Calculated properties

PBE predicts that Nb2TaCN2 [No. 44] ((010) biaxial strain, ε = +2%) has a unit-cell edge length a of 3.192 Å, a length of lattice vector b of 4.368 Å, a cell length c of 9.810 Å, a mass per unit volume of 9.878 g cm⁻³, a mean nearest-neighbour distance of 2.180 Å and a shortest N–neighbor distance in the first coordination shell of 2.192 Å.

HSEsol gives a 2D slab of InSbSeTe2 (both in-plane lattice constants changed by +0.5%) (remark: doubtful) an electron affinity (EA) of 4.85 eV.

PBEsol gives body-centered cubic tantalum metal a bulk modulus K of 206 GPa. Experimentally, it has a bulk modulus of 196.3 GPa.

PBEsol predicts that monoclinic nickel diphosphide (remark: without LO-TO splitting) has a maximum zone-center phonon frequency (no LO-TO splitting) of 461 cm⁻¹.

PBE gives Al3GaP4 [P-43m] a ΔH_f of -0.58 eV/atom.

PBEsol predicts that LiSbOSe [No. 160] has an atomic volume of 16.9 Å³/atom.

LDA predicts that Cr4GaCuS8 [No. 216] has a maximum atom-resolved spin moment of 2.648 μ_B. Experiment gives it an ordered moment of 2.47 μB (for Cr, 2 K, powder neutron diffraction).

PBEsol predicts that GeSi2O6 [No. 5] (+1% [010] uniaxial strain) has a calculated band gap of 4.50 eV.

GFN1-xTB (tight binding) gives anatase titania [No. 141] a minimum optical phonon frequency ω_min at the Γ point (imaginary modes negative) of -77.94 cm⁻¹.

r²SCAN predicts that MgSnO3 (magnesium metastannate) [No. 62] (remark: doubtful) has a harmonic mean of the directional hole effective masses of 2.000 m0.

WC predicts that HfZrO4 [P-4m2] (+1.6% biaxial strain in the (001) plane) (remark: doubtful) has a harmonic mean of the directional hole effective masses of 1.421 m0.

PBE predicts that WGe2 [I4/mmm] (at 3 GPa) has a minimum optical phonon frequency ω_min at the Γ point (imaginary modes negative) of 167.9 cm⁻¹.

HSE06@PBE gives YGaAl4N6 [Cm] a calculated minimum vertical band gap of 4.265 eV.

CHGNet 0.3.0 (machine-learned potential) gives TaPb2YO6 [No. 123] (at 12 GPa) an atomic volume of 14.2 Å³/atom.

LDA gives Fe4CoPt2Ni [R3m] a ΔH_f of 0.07 eV/atom.

PBEsol gives AlLaBaO4 [No. 107] a ΔH_f of -3.20 eV/atom.

PBE gives InGaN2 [R-3m] a mass per unit volume of 7.744 g cm⁻³, a mean nearest-neighbour distance of 2.217 Å, a unit-cell edge length a of 3.177 Å, a cell length c of 15.64 Å and a mean distance d_avg of the 6 nearest atoms from the In site of 2.323 Å.

r²SCAN predicts that AuHf2 [No. 139] has an atomic volume of 20.2 Å³/atom. In the lab, it shows a volume of 20.19 Å³/atom (diffraction).

PBEsol gives ordered Ge1.5Si1.5N4 [No. 146] an atomic volume of 10.4 Å³/atom.

PBE predicts that La2ScFeO6 [R-3] (at 5 GPa) has a maximum atom-resolved spin moment of 3.748 μ_B.

r²SCAN predicts that Ti3NbSe8 [No. 115] (at 1 GPa) has a magnetic moment of 0.08 μ_B/atom.

LDA gives ordered In0.75Ga0.25 [No. 65] ((100) biaxial strain, ε = -4.5%) a density of states N(E) averaged over approximately E_F ± 0.2 eV of 0.458 states/eV per atom and an average v_F of 10.80 10⁵ m/s.

revTPSS gives HgSb [Pbca] an atomic volume of 29.1 Å³/atom.

RPBE predicts that Ni3PtRu3Ge4 [No. 156] ((0001) biaxial strain, ε = -0.75%) has a density of states N(E) averaged over approximately E_F ± 0.4 eV of 0.711 states/eV per atom.

PBE gives scheelite-type potassium pertechnetate [No. 88] a minimum optical phonon frequency ω_min at the Γ point (imaginary modes negative) of 63.20 cm⁻¹.

PBE predicts that IrRe3 [No. 139] has an atomic volume of 14.8 Å³/atom.

r²SCAN gives SrFe2P4O14 [P-1] (spins alternating (001) planes) a calculated band gap of 1.90 eV.

PBEsol predicts that Sn2ZrPb3O9 [No. 65] has a conduction-band effective mass of 0.31 m0.

PBEsol predicts that Zn2AuMn3 [No. 65] (+0.8% [001] uniaxial strain) has a magnetic moment of 1.61 μ_B/atom.

GFN1-xTB (tight binding) predicts that ScGa3N4 [Pm-3m] has a polycrystalline longitudinal elastic wave velocity v_l of 5.690 km/s, an isotropic aggregate V_S of 3.740 km/s and a Debye temperature from elastic constants of 570.3 K.

MACE-MPA-0 (machine-learned potential) predicts that In2Sc2YN5 [No. 44] ((001) biaxial strain, ε = +1%) has an atomic volume of 12.9 Å³/atom.

rev-vdW-DF2 gives ScNaRbCsF6 [No. 129] (remark: doubtful) a conduction-band effective mass of 9.24 m0.